Calculated properties

monoclinic SnHgCu2STe2Se (space group Cm, #8) by PET-OMat-S (machine-learned potential) => lowest optical phonon frequency at Γ (imaginary shown as negative) 32.10 1/cm
orthorhombic ordered Zr0.5Ti0.5GeO4 (space group Immm, #71), at p = 10 GPa by DFT-LDA => mean atomic volume 10 A^3/atom
ZrPbTe (space group P4/nmm) by MS0 => mean atomic volume 25 A^3/atom
tetragonal LiSbAs2 (space group I-42d, #122) by HISS => calculated smallest direct gap 1.753 eV, hole effective mass (harmonic mean over directions) 0.259 mₑ
tetragonal Pt3Rh (space group P4/mmm, #123) by HSEsol (remark: doubtful: it includes the strain energy of another functional's geometry) => energy difference ΔE with respect to the Pm-3m phase -26.76 meV per atom
Ta2Nb3Bi (space group Amm2) by r²SCAN => avg. distance from Ta to its 8 NNs 2.913 Å
monoclinic Au2ThRb2Te4 (space group C2/m, #12), constrained to the K2ThAu2Te4 lattice by r²SCAN (remark: doubtful) => average high-frequency dielectric constant 7.051, directionally averaged long-wavelength refractive index 2.655
Co2AlSi (space group P4/mmm) by GGA-PBEsol => D(E) averaged from about 0.4 eV below to about 0.4 eV above EF 0.469 states/eV per atom, spin polarization P close to the Fermi level 11.93 %, highest Γ-point phonon frequency of the simulation cell 426.4 1/cm, maximum site-projected spin moment 0.588 μB, ΔH_mix relative to CoSi (Pm-3m) and CoAl (Pm-3m) -54.33 meV per atom
rhombohedral ZnCuPdLa (space group R3m, #160) by HSE (remark: without LO-TO splitting) => highest optical phonon frequency at Γ 187 1/cm
monoclinic Pt2P3N (space group P21, #4) by r²SCAN => calculated band gap Eg 0.4 eV
B2 ruthenium monoaluminide by GGA-PBEsol => D(E) averaged from about 0.2 eV below to about 0.2 eV above EF 0.773 states/eV per atom, ⟨vF⟩ 5.698 10⁵ m/s, orientationally averaged unscreened plasma frequency 7.904 eV, directionally averaged resistivity–mean free path product 5.511 10⁻¹⁶ Ω m²
trigonal CoBaSiO6 (space group P312, #149) by LDA+U (remark: not the ground state) => maximum site-projected spin moment 1.690 μB
cubic ordered Mg0.25Hg0.75Te (space group P-43m, #215) by PET-OMAD-S (machine-learned potential) (remark: without LO-TO splitting) => highest optical phonon frequency at Γ 234 1/cm
fluorite thorium oxide, uniaxially strained by -1.5% along [111] by PET-MAD-S 1.6+D3(BJ) (machine-learned potential) => mean atomic volume 14 A^3/atom [experiment: unstrained ThO2 (Fm-3m): volume = 14.63 Å³/atom (diffraction)]
alpha-perfluoromethane, at p = 4 GPa by HSE06+BSE => binding energy of the lowest zero-momentum exciton 3.380 eV, energy of the first bright exciton 10.15 eV, n(589 nm) with excitonic effects 1.402
triclinic ordered Si0.5Ge0.5O2 (space group P1, #1), -0.5% (100) biaxial strain by MACE-MPA-0 (machine-learned potential) => mean atomic volume 14 A^3/atom